Crystal & Space group & System & measured & Functional & Calculated bandgap [eV] \\
\hline
Ni$_{5}$Si$_{3}$ & P6$_{3}$/mcm & - & - & r2SCAN & 0.00 \\
Mg$_{3}$NTe$_{2}$ & R$\bar{3}$m & - & - & r2SCAN+rVV10 & 1.84 \\
monoclinic KCaLaGd2Y2O5Cl6 & Cm & - & - & HSE06 & 1.14 \\
AgBi$_{2}$GaO$_{5}$ & P2$_{1}$ & - & - & r2SCAN+rVV10 & 2.41 \\
Mg$_{4}$SnO$_{5}$ & P2$_{1}$/c & - & - & r2SCAN+rVV10 & 2.18 \\
MgReN3 & C2/c & - & - & HSE06 & 2.52 \\
Cu3Ga2P4 & R3m & - & - & r2SCAN+rVV10 & 0.00 \\
Cs$_{2}$Cu$_{3}$SbF$_{11}$ & Cm & - & - & r2SCAN+U & 2.28 \\
ScMgCBr & P6$_{3}$mc & - & - & HSE06 & 2.93 \\
NaLiInGe & P-3m1 & - & - & r2SCAN & 0.00 \\
KNaVMoO6 & P4/nmm & - & - & HSE06 & 0.55 \\
Mg$_{3}$In$_{2}$Te$_{6}$ & C2 & - & - & r2SCAN+rVV10 & 1.50 \\
Sr2TeO5 & Pnnm & - & - & r2SCAN & 3.17 \\
FeRuO$_{4}$ & Pnc2 & - & - & HSE06 & 1.39 \\
IrMo5Te8 & P1 & no spin & - & r2SCAN+rVV10 & 0.00 \\
NbO$_{2}$F & P4$_{2}$/m & - & NbO2F (alloy, Pm-3m): band gap = 3.29 eV (UV-vis diffuse reflectance) & r2SCAN & 3.54 \\
Mg$_{11}$Ni$_{2}$Mn$_{7}$Ge$_{10}$O$_{40}$ & R$\bar{3}$m & - & - & r2SCANh & 2.18 \\
CoN & F$\bar{4}$3m & - & - & r2SCAN & 0.00 \\
TiSn3O5 & I4/mmm & - & - & r2SCAN+rVV10 & 1.33 \\
Be$_{8}$SiC$_{5}$ & I$\bar{4}$m2 & - & - & HSE06 & 1.71 \\
BaWS$_{4}$ & I4$_{1}$/a & - & - & DD-r2SCANH with spin-orbit coupling & 2.77 \\
Ga$_{2}$GeSb & I4/mmm & - & - & r2SCAN+rVV10 & 0.00 \\
Ge$_{2}$ON$_{2}$ & Pnma & - & - & HSE06 & 2.38 \\
Cu$_{2}$Ni$_{2}$O$_{5}$ & P2/c & - & - & r2SCAN+U & 0.80 \\
ScHf(CN$_{2}$)$_{2}$N & P$\bar{1}$ & - & - & r2SCAN+rVV10 & 1.22 \\
YMoO$_{3}$ & R3c & - & - & r2SCAN+U & 3.63 \\
Nb2Mn4Si5 & Ibam & - & - & PBEsol & 0.00 \\
Cs2Ag4CdFe6F26 & R-3m & - & - & HSE06 & 1.82 \\
ScP & P6$_{3}$/mmc & - & ScP (Fm-3m): band gap = 1.1 eV & HSE06 & 0.00 \\
ZnSiO$_{3}$ & I$\bar{4}$m2 & - & - & HSE06 & 5.24 \\
SiO$_{2}$ & I$\bar{4}$2d & - & SiO2 (hexagonal, P3121): band gap = 8.9 eV (direct) & HSE06 & 6.80 \\
Ra$_{6}$Bi$_{2}$O$_{11}$ & P1 & - & - & r2SCAN & 1.64 \\